DFT results

| Formula | Symmetry | Case | measured | Theory | Theoretical energy band gap [eV] |
|---|---|---|---|---|---|
| IrSiTe | P21/c | (010) surface, 6.3 Å film | - | HSEsol | 0.43 |
| Ga₃N₂P | No. 156 | (11-20) slab, 10.2 Å film | - | HSE06 | 0.98 |
| α-Li2IrO3 | C2/m | (010) surface, 8.4 Å film | bulk Li2IrO3 (C2/m): band gap = 0.34 eV (optical conductivity onset) | HSE06 | 1.24 |
| ordered NaTaSe₀.₅S₁.₅ | No. 156 | (11-20) slab, 8.5 Å film | - | HISS | 0.00 |
| CdZn₂S₃ | No. 44 | - | - | HSE06 | 2.73 |
| KLaS₂ | No. 166 | (11-20) slab, 10.6 Å film | KLaS2 (R-3m): band gap = 3.82 eV (doped, band edge in photoluminescence excitation) | HSE06 | 3.08 |
| Co2AlSi | - | (110) film, about 8 Å thick (on the ordered crystal's own axes), with In for the outermost Al | - | HSE06 | 0.00 |
| Ga₄NP₂Sb | No. 156 | (11-20) slab, 5.7 Å film | - | HSE06 | 1.30 |